Compound  Space group  System  Theory  Remark  Result  observed
MoVS4  P-6m2  +2% uniaxial strain along [1-100], other dimensions held  rev-vdW-DF2  -  total magnetic moment per atom 0.12 Bohr magnetons per atom  -
BaCuO2  Cmcm  -  r2SCAN+rVV10  -  density of states within about 0.2 eV of the Fermi energy 0.169 states/eV per atom  -
BaSrO2  P4/mmm  at 12 GPa  rigid-ion Morse (force field)  -  average volume per atom 16.6 Å^3/atom  -
NbSi2  Cmcm  -  vdW-DF  -  average volume per atom 15.9 Å^3/atom  NbSi2 (P6222): volume 14.60 Å³/atom (diffraction)
HfO2  P63mc  -  PBE+D3(BJ)  -  calculated density 8.808 g/cm^3; mean NN distance 2.098 Å; a 3.239 Å; c lattice constant 8.736 Å; average distance from the O site to its 3 nearest neighbors 2.100 Å  HfO2 (phase not stated): density 10.2 g/cm³
ordered Hf0.5Ti0.5Si2  Amm2  under uniaxial strain of +1% in the [100] direction  MACE-MPA-0 (machine-learned potential)  -  average volume per atom 15.3 Å^3/atom  -
RuNiAl2  P4/mmm  under uniaxial strain of -0.5% in the [100] direction  PBEsol  without LO-TO splitting  highest optical phonon frequency at Γ 386 cm⁻¹  -
NbMoCo4  F-43m  -  PBEsol  -  lowest q = 0 optical phonon frequency ν_opt (minus sign if imaginary) -77.88 cm⁻¹  -
ordered AlAs0.5Sb0.5  P-4m2  P-4m2-ordered  PBEsol  -  a 4.188 Å; c lattice constant 5.931 Å; calculated density 4.002 g/cm^3; mean NN distance 2.534 Å  -
SnFe3Ge2  P-6m2  spins ferromagnetic  r2SCAN  -  density of states within about 0.4 eV of the Fermi energy 0.519 states/eV per atom; spin polarization ratio near the Fermi energy -6.91 %; largest local magnetic moment (spin contribution) 2.338 μB  -
Mo3SnS4Se4  Pmm2  (010)-plane biaxial strain: -0.75%  GFN1-xTB (tight binding)  doubtful: it relaxed to a cell whose proportions differ from the given one's by over 8%  average volume per atom 18.9 Å^3/atom  -
HfSiC2  P63mc  (0001)-plane biaxial strain: -1.6%  PBEsol  without LO-TO splitting  highest optical phonon frequency at Γ 840 cm⁻¹  -